First-principles data

At the HSE06 hybrid DFT level, BeSiF6 (R-3) shows a V/N of 9.5 Å3/atom.

According to HSE06 hybrid DFT, cubic perovskite CsCaCl3 (Pm-3m) has a calculated smallest direct band-gap energy E_g,dir of 7.07 eV.

At the r2SCAN meta-GGA level, Ni3Sn-type AlLa3 shows a crystallographic density D_x of 5.95 g/cm^3, a signed distance to the hull of all other phases (positive above) of -26 meV atom⁻¹, a cohesive energy (E_coh) of 4.11 eV atom⁻¹ and a DOS(E_F) of 1.15 per eV per atom. Measurements on it find a density of 5.971 g/cm³ (hexagonal, X-ray density).

At the r2SCAN meta-GGA level, FeMnB (P4/mbm) (no spin) shows a K_0 of 344 GPa.

At the r²SCAN+U level, Fe2MoO6H (P1) shows a V/N of 12.2 Å3/atom.

At the DFT-LDA level, BiO2 (C2/c) shows a V/N of 13.8 Å3/atom. Experimentally, BiO2 (C2/c) has a volume of 13.98 Å³/atom (diffraction).

According to r²SCAN+U, PtMnAc2O6 (Fm-3m) has a crystallographic density D_x of 10.04 g/cm^3.

According to an optimally tuned hybrid, CaCO3 (Cmcm) has a calculated E_g of 8.72 eV.

According to PBEsol+DMFT at 600 K with a fixed double counting, Ni3Fe2Th (P6/mmm) (double counting: fixed, kelvin: 600) has a smaller of the magnetic-ion shares of the valence and conduction band edge states in DMFT, taken as 0 when no gap exists or a wide band sets it of 0.0 %.

At the r2SCAN meta-GGA level, BiThUN2 (P4/nmm) (remark: the magnetic order is undecided) shows a net magnetization of 0.34 Bohr magnetons per atom.

According to HSE06+D3, V2O3F (Imma) has a net magnetization of 0.50 Bohr magnetons per atom.

According to r²SCAN+rVV10, GaCuKF6 (P4/nmm) has a heat of formation of -2.62 eV atom⁻¹.

According to r²SCAN+rVV10, ZrBrCl (R3m) has a crystallographic density D_x of 4.95 g/cm^3, a signed distance to the hull of all other phases (positive above) of 3 meV atom⁻¹ and a cohesive energy (E_coh) of 4.69 eV atom⁻¹.

At the r2SCAN meta-GGA level, Co4NaS5 (R-3m) shows a calculated E_g of 0.00 eV.

According to r²SCAN+rVV10, MgSe (Cm) (no spin) has a heat of formation of -1.38 eV atom⁻¹. When MgSe (phase not stated) is measured, the formation enthalpy is -272.9 kJ/mol, or -1.414 eV/atom.

At the HSE06 hybrid DFT level, RbBe2CN3 (C2) shows a calculated E_g of 2.60 eV.

According to r²SCAN+rVV10, MnCoS2 (Pna2_1) has a maximum on-site magnetic moment of 4.05 μB, a magnetisation μ_0M of 0.30 T and an energy of the lowest non-ferromagnetic order relative to the ferromagnetic state of -236 meV per magnetic atom.

At the r²SCAN+U level, Ta2FeO6 (P4_2/mnm) shows a maximum on-site magnetic moment of 3.49 μB, a magnetisation μ_0M of 0.45 T and an energy of the lowest non-ferromagnetic order relative to the ferromagnetic state of 1 meV per magnetic atom. Experimentally, it has an ordered moment of 4.08 μB (for Fe).

According to r²SCAN+U, OsTiSrKO6 (Fddd) has a crystallographic density D_x of 6.39 g/cm^3 and a signed distance to the hull of all other phases (positive above) of 0 meV atom⁻¹.

According to r2SCAN meta-GGA, NiMn4Li4As4 (P4mm) has a maximum on-site magnetic moment of 3.89 μB, a magnetisation μ_0M of 0.00 T, a Fermi-level spin polarization magnitude of 0.0 % and an energy of the lowest non-ferromagnetic order relative to the ferromagnetic state of -250 meV per magnetic atom.

According to r²SCAN+U, Ti3Fe3O10 (Cm) has a maximum on-site magnetic moment of 3.86 μB, a magnetisation μ_0M of 0.00 T and an energy of the lowest non-ferromagnetic order relative to the ferromagnetic state of -116 meV per magnetic atom.

According to r2SCAN meta-GGA, Ir3RhGe2Si2 (Pm) has a V/N of 14.8 Å3/atom.

At the r²SCAN+U level, MnNi2TeO6 (R3) shows a net magnetization of 0.00 Bohr magnetons per atom.

At the HSE06 hybrid DFT level, SiNH (Iba2) shows a calculated smallest direct band-gap energy E_g,dir of 6.73 eV.